Simulation summary

defect chalcopyrite CdAl2Te4 was studied in hybrid DFT (HSE06), where its calculated band gap equals 2.58 eV. Within hybrid DFT (HSE06), K1 P1 Zn1 in No. 194 is found to have a calculated band gap of 1.76 eV. Within DD-r2SCANH with spin-orbit coupling, Ge1 O5 P1 Rb1 in No. 33 is found to have a calculated band gap of 7.63 eV. Within r2SCAN+rVV10, Cs3AgTe2 in R-3c is found to have a calculated band gap of 2.22 eV. As3 O1 P1 S5 in No. 8 was studied in DFT (r2SCAN), where its calculated band gap equals 2.86 eV. Cl4 Cs2 Hg1 in No. 40 was studied in hybrid DFT (HSE06), where its calculated band gap equals 4.44 eV. Within hybrid DFT (HSE06), Au3 Te2 Tl1 in No. 164 is found to have a calculated band gap of 0.79 eV. Within DFT (r2SCAN), O1 Zr9 in No. 2 is found to have a calculated band gap of 0.00 eV. Ag1 Cs2 F8 Zr1 in No. 83 was studied in DFT (r2SCAN), where its calculated band gap equals 1.32 eV. Within hybrid DFT (HSE06), Cs1 K1 Rb2 S4 in No. 25 is found to have a calculated band gap of 2.75 eV. Ce2 Mg1 Ni2 in No. 127 was studied in DFT (r2SCAN), where its calculated band gap equals 0.00 eV. Measurements on LiAlSe2 (Pna21) find a band gap of 3.6 eV (powder, optical band gap). LiAlSe2 in Pna21 was studied in hybrid DFT (HSE06), where its calculated band gap equals 4.22 eV.